Computed values

Formula; Space group; Case; Method; Result; experimental value
monoclinic As₂Te₃(001) with a rhombohedral TlSbTe₂(112̄0) overlayer; -; -; r2SCAN+rVV10; interfacial dipole energy -0.35 eV; -
tetragonal yttrium chromate(V) (YCrO₄); #98; -; r2SCAN+U; "1D u_rms(Y) at 0 K 0.036 Å; 1D u_rms(Cr) at 0 K 0.037 Å; 1D u_rms(O) at 0 K 0.061 Å"; -
γ-disilver tungstate; #227; on the r2SCAN structure; G0W0 from PBE; theoretical bandgap 3.56 eV; band gap = 3.21 eV (powder, diffuse reflectance)
monoclinic Ag₂Mn₃O₈; #12; -; hybrid DFT (HSE06); "size of the largest magnetic moment inside any manganese atomic sphere 2.84 Bohr magnetons; size of the largest magnetic moment inside any silver atomic sphere 0.42 Bohr magnetons; size of the largest magnetic moment inside any oxygen atomic sphere 0.23 Bohr magnetons"; -
Y2Co3Ru; R-3m; -; r2SCAN+SOC; "Y orbital moment for magnetization along the c axis -0.013 Bohr magnetons; Ru orbital moment for magnetization along the c axis 0.042 Bohr magnetons; m_orb(Y) for M ∥ a -0.011 Bohr magnetons; m_orb(Ru) for M ∥ a 0.038 Bohr magnetons"; -
rhombohedral BaHgGa₂Cl₈; #148; -; r2SCAN+rVV10; "principal EFG component V_zz at the Hg site -0.72 ×10²¹ V/m²; electric field gradient asymmetry η at the mercury nucleus 0.00"; -
monoclinic ThB₂O₅; #15; at 300 K; DFT (r2SCAN); "κ_L,a 3.4 W/(m·K); lattice contribution to the b-axis thermal conductivity 2.5 W/(m·K); c-axis phonon thermal conductivity k_ph 2.3 W/(m·K)"; -
monoclinic NiPd₂Pt₆; #12; -; DFT (r2SCAN); "mean atoms-in-molecules (AIM) basin volume for Ni 9.8 Å^3; mean atoms-in-molecules (AIM) basin volume for Pd 14.0 Å^3; mean atoms-in-molecules (AIM) basin volume for Pt 15.9 Å^3"; -
trigonal WMo₂Te₂Se₂S₂; #156; -; r2SCAN+rVV10; "total density of states (TDOS) at E_F 0.05 per eV per atom; γ_bare 0.99 mJ/(mol K²)"; -
tetragonal TiPtCuAu; #119; -; DFT (r2SCAN); "principal EFG component V_zz at the Pt site -11.3 ×10²¹ V/m²; electric field gradient asymmetry η at the platinum nucleus 0.00"; -
rhombohedral BaScF₆; #166; -; DFT (r2SCAN); "spin wave stiffness parameter D_sw 312 meV Å²; exchange stiffness 1.0 pJ/m"; -
orthorhombic MnCoSi; Pnma; -; r2SCAN+SOC; "m_orb(Mn) for M ∥ a 0.020 Bohr magnetons; m_orb(Co) for M ∥ a 0.029 Bohr magnetons; Mn orbital moment for magnetization along the c axis 0.017 Bohr magnetons"; -